Mn4 O8 Zn1 (No. 12); CHGNet 0.3.0 (machine-learned potential) (remark: without LO-TO splitting); highest zone-center phonon frequency: 505 cm-1
Au1 Co1 Fe2 (No. 123); GGA-PBE; volume: 13.3 Å³/atom
Li2 Nb1 O6 Ta1 (No. 5), +2.4% uniaxial strain along [010]; HSE06@PBE; computed smallest direct gap: 5.834 eV
Al1 In2 N3 (No. 119); PET-OMat-S (machine-learned potential); shear modulus (Hill average): 69.35 GPa; Young's modulus (Hill average): 178.4 GPa; elastic constant C11: 256.0 GPa; elastic constant C12: 51.99 GPa; elastic constant C13: 112.7 GPa; elastic constant C33: 187.5 GPa
K1 O3 Rb1 Sn2 (No. 166), -0.5% biaxial strain in the (0001) plane; SevenNet-0+D3(BJ) (machine-learned potential); lowest optical phonon at the zone centre (negative if imaginary): -28.83 cm⁻¹
antimony telluride (No. 166), +3% biaxial strain in the (0001) plane, other dimensions held; PET-MAD-S 1.6+D3(BJ) (machine-learned potential); lowest optical phonon at the zone centre (negative if imaginary): 49.23 cm⁻¹
Mg2LaPt9 (R-3m); GGA-PBEsol; formation energy: -0.63 eV/atom
As1 O6 Pb1 Sb1 (No. 149), +1% biaxial strain in the (0001) plane; GGA-PBE; strain normal to the (0001) plane: -0.919 %
Cr3 Ge1 (No. 65); GGA-PBEsol; formation energy: 0.17 eV/atom
Br2 Hf1 N2 Zr1, freestanding sheet, +6% uniaxial strain in its plane, at right angles to a shortest lattice vector, other dimensions held; LDA; mean electron effective mass: 0.65 m_e
As1 Be2 K2 P1 (No. 187); PET-OMAD-S (machine-learned potential); shear modulus (Hill average): 35.00 GPa; Young's modulus (Hill average): 82.46 GPa; elastic constant C11: 127.7 GPa; elastic constant C12: 24.70 GPa; elastic constant C13: 8.57 GPa; elastic constant C33: 67.92 GPa
4H-silicon carbide, started as P63mc (form 1); revTPSS (remark: doubtful: it includes the strain energy of another functional's geometry); energy relative to the R3m structure: -0.30 meV/atom
ordered Ge0.875Si0.125 (No. 156), -2.25% uniaxial strain along [11-20]; Tersoff (force field); lowest optical phonon at the zone centre (negative if imaginary): 74.73 cm⁻¹
C1 Hf1 Li4 O6 (No. 5), at 16 GPa; r²SCAN; volume: 8.9 Å³/atom
Cd1 O2 Sn1 (No. 99); vdW-DF-cx (remark: doubtful: it relaxed to a cell whose proportions differ from the given one's by over 8%); formation energy: -1.17 eV/atom
ordered Mg0.5Zn0.5O (No. 166), -1.5% biaxial strain in the (0001) plane, other dimensions held; GGA-PBE; computed smallest direct gap: 3.444 eV; vs expt.: Mg0.5Zn0.5O (alloy, P63mc): band gap 4.5 eV (film)